orthorhombic Ca2MgO3 (space group Immm, no. 71), pressurized to 4.5 GPa | GGA-PBEsol | calculated band gap 4.1 eV
orthorhombic Ag2LiNaSe4Zn2 (space group C222, no. 21) | vdW-DF2 | mean electron mass 0.13 electron masses
cubic Ag3FO4S (space group P-43m, no. 215) | rSCAN | volume 14 Å³ per atom
monoclinic Ba3Pb2S8Sr (space group C2, no. 5) | HSE (remark: doubtful) | mean electron mass 0.65 electron masses
monoclinic Ge3S2Se2Sn3Te2 (space group Cm, no. 8) | GGA-PBEsol | volume 25 Å³ per atom
tetragonal CdS4W (space group I41/a, no. 88) | HSE | calculated band gap 1.1 eV
NbCrN (space group P4/nmm), +1% uniaxial strain along [001] | r²SCAN | volume 11 Å³ per atom [lab value: unstrained NbCrN (P4/nmm): volume 11.36 Å³/atom (diffraction)]
TaMnIr2 (space group P4/mmm) | TASK | net moment 0.9 μB per atom
hexagonal CSn5 (space group P-6m2, no. 187) | GGA-PBEsol (remark: without LO-TO splitting) | top optical phonon 512 cm⁻¹
rhombohedral MnPd3 (space group R-3m, no. 166) | PBEsol+SOC | net moment 1.1 μB per atom
orthorhombic AgInSn (space group Ima2, no. 46) | HSE (remark: doubtful: differences from other cells or methods may come from unequal k-meshes, smearings or other settings) | highest zone-centre vibration of the computed cell 161.1 cm⁻¹
rhombohedral Pd3Se2 (space group R32, no. 155) | GGA-PBEsol | elastic constant C33 163.6 GPa | elastic constant C44 36.19 GPa | Drude plasma energy (mean over directions) 3.405 eV | Drude plasma energy (in the basal plane) 3.353 eV | Drude plasma energy (along c) 3.506 eV | resistivity times mean free path, ρλ (mean over directions) 21.71 10⁻¹⁶ Ω m²